According to PET-OMat-S (machine-learned potential), Pt2CoNiGa2 intermetallic in P-1 has a mean atomic volume of 13.7 Å3/atom.
According to r2SCAN, Pt4Sn intermetallic in I4/m has a mean atomic volume of 16.2 Å3/atom.
At the r2SCAN level, the rubidium cadmium tin telluride Rb2CdSnTe4 in I-42m shows a mean atomic volume of 37.4 Å3/atom.
At the MACE-MPA-0 (machine-learned potential) level, Ba4Ca2SnGeTe8 in C2/m shows a mean atomic volume of 37.5 Å3/atom.
At the SevenNet-l3i5 (machine-learned potential) level, Ir7NiSnGe3 in Cm shows a mean atomic volume of 14.9 Å3/atom.
In the lab, MoGe2 (Pnma) shows a volume of 15.65 Å³/atom (diffraction). At the vdW-DF3-opt1 level, molybdenum digermanide in P6222 shows a mean atomic volume of 15.0 Å3/atom.
Experiment gives S (Fddd) a volume of 25.76 Å³/atom (298 K, diffraction). At the vdW-DF3-opt1 level, S in P3221 shows a mean atomic volume of 22.9 Å3/atom.
At the r2SCAN level, the rhodium zinc boride Rh2ZnB in Cmcm shows a mean atomic volume of 11.8 Å3/atom.
At the PET-OMat-S (machine-learned potential) level, the hafnium titanium germanide Hf2TiGe2 in P4/mbm shows a mean atomic volume of 18.1 Å3/atom.
At the r2SCAN level, V2WFe in Fm-3m shows a mean atomic volume of 13.0 Å3/atom.
At the PBEsol level, Ca4Zn2N2BiSb in Pm shows a mean atomic volume of 21.6 Å3/atom.
According to MEAM (force field), CoPd2 intermetallic in C2/m has a mean atomic volume of 13.6 Å3/atom.
At the PET-OMAD-S (machine-learned potential) level, Sn2GeTe4 in C2/m shows a mean atomic volume of 29.7 Å3/atom.
At the MEAM (force field) level, Mn2Fe3Ni3 intermetallic in P4mm shows a mean atomic volume of 11.7 Å3/atom.
At the r2SCAN+D3(BJ)-ATM level, Cu2GeSeS2 in Cc shows a mean atomic volume of 19.0 Å3/atom.
At the HSE06 level, CdZnSe2 in Pmn21 shows a mean atomic volume of 25.9 Å3/atom.
According to PBEsol, Fe4Co8Si3Ge in Pm-3m has a mean atomic volume of 10.8 Å3/atom.
At the r2SCAN+SOC level, HfTi2Ru4Al intermetallic in Pmmm shows a mean atomic volume of 14.8 Å3/atom.
In experiments on CaMoO4 (I41/a), the volume is 12.99 Å³/atom (298 K, diffraction). According to MACE-MPA-0 (machine-learned potential), calcium molybdate in P2/c has a mean atomic volume of 13.5 Å3/atom.
According to PET-OMAD-S (machine-learned potential), Ag3Te in I4/mmm has a mean atomic volume of 19.3 Å3/atom.
At the r2SCAN+rVV10 level, the chromium palladium arsenide CrPdAs in Pnma shows a mean atomic volume of 15.3 Å3/atom.
According to PBEsol, Ti4W in P21/m has a mean atomic volume of 16.2 Å3/atom.
At the PBEsol level, Mo2CrWMn2Al2 in P-4m2 shows a mean atomic volume of 13.5 Å3/atom.
According to PBEsol, Pb5SnSe4S2 in P2/m has a mean atomic volume of 27.1 Å3/atom.